Simulation summary

VPd2Au (P4/mmm) | GGA-PBEsol | Debye temperature derived from elastic moduli: 304.8 K
Sc3ZnC (Pm-3m) | GGA-PBEsol | volume: 17.7 Å^3/atom
ordered Mg0.5Cd0.25Zn0.25Te (I-42m, #121) | HSE | theoretical energy band gap: 2.41 eV
Cs2TiCl4Br2 (C2/m, #12), using the Cs2HfCl4Br2 cell parameters | GGA-PBEsol | total (electronic + ionic) dielectric constant: 9.7
GaBN2 (P-4m2, #115) | HSE06+BSE | refractive index n at 589 nm with electron-hole interaction: 2.290
ordered Pd2In0.5Ga0.5Al2 (C2/m, #12), under 6 GPa pressure | MS-PBEl | density of states within about 0.2 eV of the Fermi energy: 0.242 states/eV per atom
LaCoPoO6 (P312, #149), biaxial ε∥ = +1.5%, (0001) plane | GGA-PBEsol | theoretical energy band gap: 0.54 eV
MoSi (Pm-3m, #221) | HSE | density of states within about 0.2 eV of the Fermi energy: 0.926 states/eV per atom | Fermi-surface average of vF: 5.269 10⁵ m/s
ZrTaGaC (P-3m1) | GGA-PBEsol | bulk modulus B0: 169 GPa
Sr2ScAuO6 (Fm-3m, #225) | vdW-DF3-opt1 | GH: 86.51 GPa | isotropic Young's modulus in the Voigt–Reuss–Hill (VRH) scheme: 219.2 GPa | elastic stiffness coefficient c11: 314.6 GPa | elastic stiffness coefficient c12: 77.69 GPa | elastic stiffness coefficient c44: 69.95 GPa
BaTiP2O8 (P-3m1, #164) | HSE | ΔEf: -2.86 eV atom⁻¹
AgCu2PS4 (Pmn21, #31), [010] axis strained uniaxially by +0.8% | BEEF-vdW | volume: 19.5 Å^3/atom
KNaLiAlH6 (F-43m, #216) | SevenNet-l3i5 (machine-learned potential) | volume: 11.1 Å^3/atom
B1 aluminum arsenide | GGA-PBEsol | density of states within about 0.2 eV of the Fermi energy: 0.404 states/eV per atom | Fermi-surface average of vF: 7.612 10⁵ m/s | energy difference ΔE with respect to the zincblende phase: 206.2 meV/atom
hexagonal La2O3 (P-3m1), -0.75% uniaxial strain along [1-100] | r2SCAN+SOC | volume: 16.4 Å^3/atom; vs expt.: unstrained La2O3 (Ia-3): volume 18.62 Å³/atom (diffraction)
WMoO6 (R3m), at 8 GPa | GGA-PBEsol | volume: 13.3 Å^3/atom